Pt4C [Pm-3m] by DFT-PBE => density 18.23 g/cm³, mean distance to the nearest neighbour 2.254 Å, lattice constant a 4.164 Å, mean distance from the Pt site to its first shell of neighbours 2.657 Å
Sc3MnBC3 [Cm] by DFT-PBE => density 4.157 g/cm³, mean distance to the nearest neighbour 1.894 Å, lattice constant a 13.00 Å, lattice constant b 3.440 Å, lattice constant c 4.493 Å, β of the conventional cell 109.8 °
LaGa2 [P6/mmm] by DFT-PBEsol => density 6.676 g/cm³, mean distance to the nearest neighbour 2.744 Å, lattice constant a 4.274 Å, lattice constant c 4.378 Å, mean distance from the Ga site to its 3 nearest neighbours 2.467 Å [observed: a = 4.32, c = 4.4 Å (AlB2 type)]
ScB3N4 [Imm2] by PBE+D3(BJ) => density 2.670 g/cm³, mean distance to the nearest neighbour 1.523 Å, lattice constant a 2.660 Å, lattice constant b 12.29 Å, lattice constant c 5.076 Å, mean distance from the Sc site to its 3 nearest neighbours 1.842 Å
OsIrSe4 [P2/m] by rVV10 => density 9.109 g/cm³, mean distance to the nearest neighbour 2.533 Å, lattice constant a 5.311 Å, lattice constant b 3.694 Å, lattice constant c 6.489 Å, β of the conventional cell 90.04 °
Al3B5P8 [Pmm2] by rev-vdW-DF2 => density 2.152 g/cm³, mean distance to the nearest neighbour 1.944 Å, lattice constant a 6.895 Å, lattice constant b 6.975 Å, lattice constant c 6.141 Å, mean distance from the P site to its first shell of neighbours 1.917 Å
VTaO4 [P21] by DFT-PBE => density 7.809 g/cm³, mean distance to the nearest neighbour 2.016 Å, lattice constant a 4.993 Å, lattice constant b 5.024 Å, lattice constant c 5.115 Å, β of the conventional cell 101.3 °
Al4Se3S [P3m1] by PBE+D3(BJ) => density 3.287 g/cm³, mean distance to the nearest neighbour 2.420 Å, lattice constant a 3.687 Å, lattice constant c 16.17 Å, mean distance from the Al site to its 4 nearest neighbours 2.456 Å
RuSi (ruthenium monosilicide) [Pnma] by DFT-PBE => density 7.854 g/cm³, mean distance to the nearest neighbour 2.453 Å, lattice constant a 5.772 Å, lattice constant b 2.971 Å, lattice constant c 6.369 Å, shortest distance from Ru to another atom 2.453 Å [observed: RuSi (FeSi type, P213): density = 8.25 g/cm³]
CaSc2NbO6 [R32] by DFT-PBE => density 4.162 g/cm³, mean distance to the nearest neighbour 2.000 Å, lattice constant a 5.646 Å, lattice constant c 13.82 Å, mean distance from the Ca site to its 3 nearest neighbours 2.223 Å
rock-salt NaBr [Fm-3m] by DFT (r2SCAN) => density 3.248 g/cm³, mean distance to the nearest neighbour 2.974 Å, lattice constant a 5.948 Å, mean distance from the Na site to its 6 nearest neighbours 2.974 Å [observed: density = 3.21 g/cm³ (cubic, 293 K), a = 5.97 Å]
Sn2Sb2Te5 [P-1] by DFT-PBEsol => density 6.404 g/cm³, mean distance to the nearest neighbour 2.999 Å
ReO3-type aluminum fluoride, -3% (001) biaxial strain by DFT-PBEsol => density 3.083 g/cm³, mean distance to the nearest neighbour 1.776 Å, shortest distance from F to its first shell of neighbours 1.759 Å, longest distance from F to its first shell of neighbours 1.827 Å, strain normal to the (001) plane 0.780 % [observed: unstrained AlF3 (trigonal, R-3c): density = 3.1 g/cm³]
SnSSe [P-6m2] by PBE+D3(BJ) => density 5.562 g/cm³, mean distance to the nearest neighbour 2.725 Å, lattice constant a 3.722 Å, lattice constant c 11.43 Å, mean distance from the Sn site to its 6 nearest neighbours 2.725 Å
PbZnTe2 [P3m1] by DFT-PBE => density 5.844 g/cm³, mean distance to the nearest neighbour 2.793 Å, lattice constant a 4.415 Å, lattice constant c 8.884 Å, mean distance from the Zn site to its 4 nearest neighbours 2.697 Å
Cu2ZnTiSe4 [I-42m] by DFT (r2SCAN) => density 5.252 g/cm³, mean distance to the nearest neighbour 2.418 Å, lattice constant a 5.631 Å, lattice constant c 11.09 Å, mean distance from the Ti site to its 4 nearest neighbours 2.422 Å
LaLuH6 [R-3m] by DFT-PBE => density 7.149 g/cm³, mean distance to the nearest neighbour 2.200 Å, lattice constant a 3.734 Å, lattice constant c 18.46 Å, mean distance from the Lu site to its 8 nearest neighbours 2.215 Å
antiperovskite Sc3InC [Pm-3m] by DFT-PBEsol => density 4.750 g/cm³, mean distance to the nearest neighbour 2.440 Å, lattice constant a 4.506 Å, mean distance from the C site to its 6 nearest neighbours 2.253 Å [observed: a = 4.54 Å (powder)]
HfZr3S8 [R-3m] by DFT-PBEsol => density 5.322 g/cm³, mean distance to the nearest neighbour 2.532 Å, lattice constant a 4.691 Å, lattice constant c 34.81 Å, mean distance from the S site to its 4 nearest neighbours 2.683 Å
MgCd2HgS4 [Amm2] by DFT-PBE => density 4.702 g/cm³, mean distance to the nearest neighbour 2.524 Å, lattice constant a 4.172 Å, lattice constant b 8.315 Å, lattice constant c 11.77 Å, mean distance from the S site to its 4 nearest neighbours 2.551 Å
Mg5STe4 [R3m] by DFT-PBE => density 3.448 g/cm³, mean distance to the nearest neighbour 2.703 Å, lattice constant a 4.481 Å, lattice constant c 55.15 Å, mean distance from the Mg site to its 4 nearest neighbours 2.753 Å
MoMnCdAl9 [P-6m2] by DFT-PBE => density 4.230 g/cm³, mean distance to the nearest neighbour 2.637 Å, lattice constant a 8.773 Å, lattice constant c 2.982 Å, mean distance from the Mn site to its 9 nearest neighbours 2.586 Å
Al5Sb4Bi [R3m] by DFT-PBE => density 4.477 g/cm³, mean distance to the nearest neighbour 2.705 Å, lattice constant a 4.436 Å, lattice constant c 54.26 Å, mean distance from the Al site to its 4 nearest neighbours 2.715 Å
In3Ga4AlS8 [P3m1] by PBE+D3(BJ) => density 4.075 g/cm³, mean distance to the nearest neighbour 2.413 Å, lattice constant a 3.684 Å, lattice constant c 31.43 Å, mean distance from the S site to its 3 nearest neighbours 2.413 Å
GeSnSe3Te [P3m1] by PBE+D3(BJ) => density 6.101 g/cm³, mean distance to the nearest neighbour 2.701 Å, lattice constant a 3.751 Å, lattice constant c 12.42 Å, mean distance from the Ge site to its 6 nearest neighbours 2.729 Å
Pb2ZrTaO6 [P4/mmm] by DFT (r2SCAN) => density 9.336 g/cm³, mean distance to the nearest neighbour 2.197 Å, lattice constant a 5.821 Å, lattice constant c 4.108 Å, mean distance from the Pb site to its 12 nearest neighbours 2.909 Å
MgHg3Sn2Se8 [C2] by DFT-PBE => density 5.946 g/cm³, mean distance to the nearest neighbour 2.618 Å, lattice constant a 8.395 Å, lattice constant b 11.84 Å, lattice constant c 8.400 Å, β of the conventional cell 90.00 °
LiAgB2Si2 [P-3m1] by DFT-PBE => density 3.902 g/cm³, mean distance to the nearest neighbour 2.253 Å, lattice constant a 3.436 Å, lattice constant c 8.018 Å, mean distance from the Ag site to its 12 nearest neighbours 2.912 Å
Au4Al5Sn3 [P-42m] by DFT-PBE => density 8.334 g/cm³, mean distance to the nearest neighbour 2.689 Å, lattice constant a 6.351 Å, lattice constant c 6.317 Å, mean distance from the Sn site to its first shell of neighbours 2.985 Å
CaTiO3 (calcium titanate) [P4mm] by DFT-PBEsol => density 3.880 g/cm³, mean distance to the nearest neighbour 1.975 Å, lattice constant a 3.812 Å [observed: CaTiO3 (orthorhombic perovskite, Pnma): density = 4.03 g/cm³ (from X-ray cell)]
Ga6P4SbAs [Cm] by DFT-PBEsol => density 4.707 g/cm³, mean distance to the nearest neighbour 2.381 Å, lattice constant a 6.835 Å, lattice constant b 11.84 Å, lattice constant c 6.834 Å, β of the conventional cell 109.5 °
LaVTe4 [P2/m] by PBE+D3(BJ) => density 6.345 g/cm³, mean distance to the nearest neighbour 2.780 Å, lattice constant a 5.708 Å, lattice constant b 4.147 Å, lattice constant c 7.852 Å, β of the conventional cell 99.63 °